Benchmark for Zn3TeO6 (C2/c)

### Volume
| source | value | notes |
|---|---|---|
| r²SCAN | 11.34 Å³/atom | calculated |
| expt. | 11.32 Å³/atom | 293 K, diffraction |